DFT results

crystal & space group & system & method & result & experimental value \\
\hline
SiO2 & P6422 & +1.6% biaxial strain in the (0001) plane & PET-MAD-S 1.6 (machine-learned potential) & volume 13.8 Å³/atom & unstrained SiO2 (P6222): volume 13.23 Å³/atom (diffraction) \\
VCoSi & No. 216 & - & PET-OMat-S+D3(BJ) (machine-learned potential) & energy of formation -0.56 eV/atom & - \\
Sc$_2$YN$_3$ & No. 139 & (001) biaxial strain, ε = -0.8% & DFT-PBEsol & strain normal to the (001) plane 0.392 % & - \\
InSc$_3$O$_6$ & No. 8 & - & DFT-PBEsol & density 4.699 g/cm³; mean distance to the nearest neighbour 2.039 Å; lattice constant a 11.89 Å; lattice constant b 3.176 Å; lattice constant c 6.769 Å; β of the conventional cell 107.1 ° & - \\